DFT results

HSE06 run on BaIr2Ni (No. 160) finished: formation energy per atom = -0.09 eV per atom
PBEsol run on BePd2 (No. 139) finished: ρλ perpendicular to the c-axis = 8.019 10⁻¹⁶ Ω m², ρλ along the c-axis = 10.05 10⁻¹⁶ Ω m²
r²SCAN+rVV10 run on Ag2CdZrSe2Te2 (Fmm2) finished: theoretical minimum direct energy gap = 0.979 eV
r2SCAN run on IrNi2InB (No. 123) finished: volume = 12.6 Å³ per atom
LDA run on Cs2K2TiTe4 (No. 21) (remark: doubtful) finished: electron effective mass = 1.82 m_e
PET-OMAD-S (machine-learned potential) run on Na2O (No. 225) finished: volume = 14.2 Å³ per atom; vs lab value: volume 14.25 Å³/atom (diffraction)
MACE-MPA-0 (machine-learned potential) run on SrNiAgZn2 (No. 63) finished: volume = 20.5 Å³ per atom
TASK run on HgAt2 (No. 36) finished: theoretical band gap Eg = 2.12 eV
MVS run on KBaSb (No. 194) finished: directionally averaged hole effective mass (harmonic mean) = 0.226 m_e
SevenNet-0 (machine-learned potential) run on Ga4PAsSb2 (Pmm2) finished: formation energy per atom = -0.22 eV per atom
PBEsol run on KHSe (No. 160) finished: volume = 24.5 Å³ per atom
rVV10 run on GaSeBr (No. 11) finished: wavenumber of the lowest-lying optical phonon at the Brillouin zone centre (negative if imaginary) = 44.79 1/cm
r2SCAN run on Cd5MgS5Se (No. 156) finished: theoretical band gap Eg = 1.80 eV
r²SCAN+SOC run on TaNb5S6 (No. 162), +3% biaxial strain in the (0001) plane finished: DOS near EF (about ±0.4 eV) = 0.618 states/eV per atom, mean in-plane stress σ∥ (positive = tensile) = 8.105 GPa
PBEsol run on ZnTiF6 (Fm-3m), +3% biaxial strain in the (001) plane finished: elastic strain energy = 14.82 meV atom⁻¹, mean in-plane stress σ∥ (positive = tensile) = 4.856 GPa
SevenNet-l3i5 (machine-learned potential) run on LaTiPt2Zn (No. 119), +2.25% biaxial strain in the (100) plane finished: wavenumber of the lowest-lying optical phonon at the Brillouin zone centre (negative if imaginary) = 47.32 1/cm